[r2SCAN] Ba5SSe4 (space group Immm, #71) (remark: without LO-TO splitting): ω_max(Γ) = 194 cm⁻¹
[optPBE-vdW] MnAl (space group Pm-3m), -1.6% biaxial strain in the (110) plane (remark: doubtful): strain energy = 5.573 meV/atom
[BKS (force field)] α-quartz SiO2 (space group P3221): relative energy E_rel (reference: P41212 structure) = -56.81 meV/atom
[PET-MAD-S 1.6 (machine-learned potential)] KCaScF6 (space group P-6, #174) (remark: without LO-TO splitting): ω_max(Γ) = 444 cm⁻¹
[PET-OMat-S (machine-learned potential)] In3AlAs4 (space group Pmm2, #25): κl,avg (300 K) = 13.23 W/(m K), isotopically pure lattice thermal conductivity κ_pure at 300 K, averaged over x, y and z = 13.24 W/(m K)
[PBEsol] HfPb2GeO8 (space group Pmmm, #47): lowest ω_opt(Γ) (< 0 if imaginary) = 50.24 cm⁻¹
[vdW-DF-cx] TaNbV3 (space group Cm, #8) (remark: doubtful: it includes the strain energy of another functional's geometry): excess enthalpy over a mechanical mixture of I4/m TaNb4 and I4/m TaV4 = 31.79 meV/atom
[r2SCAN+D3(BJ)] Zr2Sn3S4Se6 (space group P3m1, #156): reciprocal of the direction-averaged inverse hole effective mass = 0.300 m0
[PBEsol+D3(BJ)+SOC] In3Al3P2As4 (space group P3m1) (remark: doubtful: it includes the strain energy of another functional's geometry): heat of formation = -0.23 eV atom⁻¹
[r2SCAN] scheelite-type calcium tungstate, uniaxial strain ε = +3% along [001]: average volume per atom = 13.2 A^3/atom; vs observed: unstrained CaWO4 (I41/a): volume = 13.04 Å³/atom (298 K, diffraction)
[MACE-MPA-0 (machine-learned potential)] Zr2TiAg3Zn3In3 (space group Cmm2): isotropic aggregate VS = 1.948 km s⁻¹, Debye temperature ΘD from the average sound velocity = 245.0 K
[HSEsol+SOC] TiMo3S5Te3 (space group P3m1, #156): calculated Eg = 0.00 eV